Calculated properties

TiOs2Ge [Fm-3m] / MACE-MPA-0 (machine-learned potential) / E<sub>form</sub>: -0.36 eV per atom
Hf1 Lu1 N1 [P-6m2] / DFT-PBEsol / elastic stiffness c33: 240.1 GPa / elastic stiffness c44: 56.79 GPa / Hill-averaged Poisson ratio: 0.236 / polycrystalline longitudinal elastic wave velocity v<sub>l</sub>: 4.394 km/s / isotropic aggregate V<sub>S</sub>: 2.583 km/s / θ<sub>D</sub> from elastic constants: 336.8 K
SrLaIr4Ge4 [Cmmm] / DFT-PBEsol / θ<sub>D</sub> from elastic constants: 330.3 K
corundum divanadium trioxide, -3% biaxial strain in the (10-10) plane, other dimensions held / DFT-PBEsol (remark: without LO-TO splitting) / highest-frequency Γ mode without LO–TO splitting: 710 cm⁻¹
Be2 S1 Se1 [P-4m2], at 1.5 GPa / DFT-r2SCAN / lowest zone-center optical phonon frequency (negative if imaginary): 192.1 cm⁻¹
Cd2 Hg2 Mg1 S6 Zn1 [Cm] / DFT-PBEsol (remark: doubtful) / orientationally averaged electronic relative permittivity ε<sub>r</sub>,∞: 6.878 / n<sub>∞</sub> (orientational average): 2.623
Ba2CaO3 [Immm] / PBEsol+D3(BJ) / E<sub>form</sub>: -2.96 eV per atom
Ag1 Ba1 Ge2 Mg1 [I-4m2] / DFT-r2SCAN / E<sub>form</sub>: -0.48 eV per atom
Ba2 Cu2 S1 Se1 Te1 [Cm] / DFT-HSE06 (remark: doubtful: it includes the strain energy of another functional's geometry) / mixing enthalpy with respect to C2/m Ba<sub>2</sub>Cu<sub>2</sub>SSe<sub>2</sub> and C2/m Ba<sub>2</sub>Cu<sub>2</sub>STe<sub>2</sub>: 7.049 meV atom⁻¹
Al1 Na1 Se2 [P-3m1] / LDA (VWN) / m<sub>h</sub>* (harmonic average over directions): 0.525 m0
Cu1 Ni3 [R-3m] / optB88-vdW / net spin moment: 0.37 μB/atom
Co1 Ge4 Ir3 [Pm] / PET-OMat-S (machine-learned potential) / E<sub>form</sub>: -0.29 eV per atom
Cu1 In4 Ni1 [P4/mmm], at 6 GPa / r2SCAN+SOC / DOS within ~0.2 eV of E<sub>F</sub>: 0.320 states/eV per atom
beta-divanadium pentoxide / r2SCAN+D3(BJ) / V/N: 11.2 Å³/atom [experiment: V2O5 (Pmmn): volume = 12.80 Å³/atom (292 K, diffraction)]
NiSn [Pmmn] / DFT-PBEsol (remark: without LO-TO splitting) / highest-frequency Γ mode without LO–TO splitting: 231 cm⁻¹
rock-salt MgSe [Fm-3m], at 1.5 GPa / DFT-r2SCAN / theoretical minimum direct band gap: 3.602 eV [experiment: MgSe (zincblende, F-43m) at ambient pressure: band gap = 4.0 eV]
Co1 Cu2 Ir1 Ni4 [I4/mmm] / DFT-PBEsol / theoretical E<sub>gap</sub>: 0.00 eV
Ag1 K1 O2 [C2/c], +1.5% biaxial strain in the (001) plane, other dimensions held / r2SCAN+D4 (remark: without LO-TO splitting) / highest-frequency Γ mode without LO–TO splitting: 594 cm⁻¹
Cd6 S1 Se7 Zn2 [P3m1], +4.5% biaxial strain in the (0001) plane / HISS / theoretical E<sub>gap</sub>: 1.99 eV
Ga3 In1 N4 [Amm2], -1% biaxial strain in the (001) plane / DFT-r2SCAN / V/N: 12.3 Å³/atom
Ag1 S2 Y1 [P3m1] / PET-OMAD-S (machine-learned potential) (remark: without LO-TO splitting) / highest-frequency Γ mode without LO–TO splitting: 317 cm⁻¹
LaCoO3 [Imma] / DFT-HSE06 (remark: doubtful) / theoretical minimum direct band gap: 2.650 eV [experiment: LaCoO3 (R-3c): band gap = 0.3 eV (at an unstated temperature, by optical conductivity)]
Ca1 Se3 Sn2 [P-3m1] / DFT-PBEsol / theoretical minimum direct band gap: 0.177 eV
Cd5ZnSeS3Te2 [Cm] / Stillinger-Weber (force field) / lowest zone-center optical phonon frequency (negative if imaginary): 67.15 cm⁻¹